Computed values

formula & symmetry & system & theory & remark & highest zone-center phonon frequency [cm-1] & measured \\
\hline
TiMg$_{4}$N$_{4}$ & P$\bar{4}$3m & - & DFT (PBE) & without LO-TO splitting & 608 & - \\
Bi$_{2}$S$_{3}$ (bismuth sulphide) & R$\bar{3}$m & - & rev-vdW-DF2 & without LO-TO splitting & 259 & - \\
AlGaInP$_{3}$ & P3m1 & - & PET-OMat-S (machine-learned potential) & without LO-TO splitting & 426 & - \\
Zr$_{3}$HfN$_{4}$ & Cmmm & - & vdW-DF-C09 & without LO-TO splitting & 518 & - \\
Sb$_{2}$Se$_{2}$Te & R$\bar{3}$m & [1$\bar{1}$00] axis strained uniaxially by -0.5% & PBE+D3(BJ) & without LO-TO splitting & 193 & - \\
w-boron nitride & P6$_{3}$mc & [11$\bar{2}$0] axis strained uniaxially by +3% & r²SCAN+D4 & without LO-TO splitting & 1135 & unstrained BN (hexagonal, AA' stacking, P63/mmc): highest zone-centre phonon = 1366 cm⁻¹ (Raman spectroscopy) \\
TiNbV2N4 & P3m1 & - & PET-OMat-S (machine-learned potential) & without LO-TO splitting & 695 & - \\
SnTiSr$_{2}$O$_{6}$ & I4/m & - & DFT (PBEsol) & without LO-TO splitting & 785 & - \\